- Zn4InScO7 (space group P63/mmc), +2% biaxial strain in the (0001) plane: GGA-PBE volume 13.2 Å³ per atom
- MgRu2 (space group Fd-3m): SevenNet-0 (machine-learned potential) volume 16.1 Å³ per atom
- Ag2TaNbO6 (space group #148): MACE-MPA-0 (machine-learned potential) volume 12.6 Å³ per atom
- GaAl2As3 (space group Cm), Cm order with 44% unlike pairs: GFN1-xTB (tight binding) volume 22.4 Å³ per atom
- In5N2Sb2As (space group C2): GGA-PBEsol volume 24.0 Å³ per atom
- BaSrTi2O6 (space group Imm2), -1.5% biaxial strain in the (001) plane: rigid-ion Morse (force field) (remark: doubtful) volume 12.2 Å³ per atom
- LiScSTe (space group Pmm2): PET-OMat-S (machine-learned potential) volume 22.7 Å³ per atom
- Ba2BiTaO6 (space group P4/mmm): r²SCAN volume 15.9 Å³ per atom
- PdAu (space group #166), biaxial ε∥ = +2.4%, (0001) plane: PET-MAD-S 1.6 (machine-learned potential) volume 16.7 Å³ per atom
- Ba3Ti2O7 (space group #42), biaxial ε∥ = +1%, (001) plane: rigid-ion Morse (force field) (remark: doubtful) volume 14.5 Å³ per atom
- SrZrO3 (space group P4/mbm): LDA volume 13.5 Å³ per atom [measured: SrZrO3 (Pnma): volume 13.79 Å³/atom (diffraction)]
- GeO (space group Cmc21), at 2 GPa: rev-vdW-DF2 volume 14.1 Å³ per atom
- MgZn2O3 (space group #164): rigid-ion Morse (force field) volume 9.2 Å³ per atom
- ordered Mo0.75W0.25Se2 (space group #44): GFN1-xTB (tight binding) (remark: doubtful: it relaxed to a cell whose proportions differ from the given one's by over 8%) volume 19.7 Å³ per atom
- magnesium aluminium oxide (space group #74): PET-OMat-S (machine-learned potential) volume 9.6 Å³ per atom [measured: MgAl2O4 (Fd-3m): volume 9.87 Å³/atom (diffraction)]
- titanium digermanide (space group #191): r²SCAN volume 16.4 Å³ per atom [measured: TiGe2 (Fddd): volume 15.97 Å³/atom (diffraction)]